Calculated properties

CuH4NTe4W [I-4]
functional: rev-vdW-DF2
remark: without LO-TO splitting
top zone-centre optical mode: 3179 1/cm

Ni2Pd2W [C2/m]
functional: MACE-MPA-0 (machine-learned potential)
remark: without LO-TO splitting
top zone-centre optical mode: 217 1/cm

CrRu5 [Cmmm]
functional: MACE-MPA-0 (machine-learned potential)
remark: without LO-TO splitting
top zone-centre optical mode: 207 1/cm

Al4CuNiRh2 [Amm2]
functional: PBEsol
remark: without LO-TO splitting
top zone-centre optical mode: 374 1/cm

B3Ga2N6Sc [P-62m]
functional: PET-OMat-S+D3(BJ) (machine-learned potential)
remark: doubtful: it relaxed to a cell whose proportions differ from the given one's by over 8%; without LO-TO splitting
top zone-centre optical mode: 1141 1/cm

AsBaCdF [P4/nmm]
functional: PBEsol
remark: without LO-TO splitting
top zone-centre optical mode: 250 1/cm

Al2Mn2NiTi2V [P-4m2]
functional: PET-OMat-S (machine-learned potential)
remark: doubtful: it relaxed to a cell whose proportions differ from the given one's by over 8%; without LO-TO splitting
top zone-centre optical mode: 351 1/cm

BBrO3Sr2 [P321]
functional: MACE-MPA-0 (machine-learned potential)
remark: without LO-TO splitting
top zone-centre optical mode: 1199 1/cm

Au2Bi2In [P6_3/mmc]
functional: PET-OMat-S (machine-learned potential)
remark: without LO-TO splitting
top zone-centre optical mode: 135 1/cm

AuZn5 [Amm2]
functional: PET-MAD-S 1.6 (machine-learned potential)
remark: without LO-TO splitting
top zone-centre optical mode: 211 1/cm

As3CdCsO6 [R3]
functional: MACE-MPA-0 (machine-learned potential)
remark: without LO-TO splitting
top zone-centre optical mode: 778 1/cm

Ta3Co3Al2 [R32]
functional: MACE-MPA-0 (machine-learned potential)
remark: without LO-TO splitting
top zone-centre optical mode: 285 1/cm

Nb5In3 [Cmmm]
functional: r2SCAN
remark: without LO-TO splitting
top zone-centre optical mode: 240 1/cm

As2Ga5N2P [R3m]
functional: PET-MAD-S 1.6 (machine-learned potential)
remark: without LO-TO splitting
top zone-centre optical mode: 632 1/cm

AgAl6PtRu2 [Amm2]
functional: PET-OMat-S (machine-learned potential)
remark: without LO-TO splitting
top zone-centre optical mode: 394 1/cm

CdGeO5Sn [C2/c]
functional: SevenNet-l3i5 (machine-learned potential)
remark: without LO-TO splitting
top zone-centre optical mode: 776 1/cm

CuInSe2 (copper indium diselenide) [R-3m]
functional: HSE06
remark: without LO-TO splitting
top zone-centre optical mode: 180 1/cm
experimental value: CuInSe2 (I-42d): highest zone-centre phonon = 212 cm⁻¹ (unpolarised far-infrared reflectivity)

Co2FePb [Fm-3m]
functional: BEEF-vdW
remark: without LO-TO splitting
top zone-centre optical mode: 189 1/cm

Co3CuO [Pm-3m]
functional: PET-OMat-S (machine-learned potential)
remark: without LO-TO splitting
top zone-centre optical mode: 477 1/cm

F6PdTl2 [P-3m1]
functional: BEEF-vdW
remark: without LO-TO splitting
top zone-centre optical mode: 519 1/cm

CrFe5Zn2 [I4/mmm]
functional: PET-OMat-S (machine-learned potential)
remark: without LO-TO splitting
top zone-centre optical mode: 255 1/cm

BrHN2Pb4 [R-3m]
functional: SevenNet-l3i5 (machine-learned potential)
remark: without LO-TO splitting
top zone-centre optical mode: 438 1/cm

CoPt2Cu3 [Pmmm]
functional: LDA
remark: without LO-TO splitting
top zone-centre optical mode: 249 1/cm

HfZrPtCo [F-43m]
functional: HSE06
remark: without LO-TO splitting
top zone-centre optical mode: 187 1/cm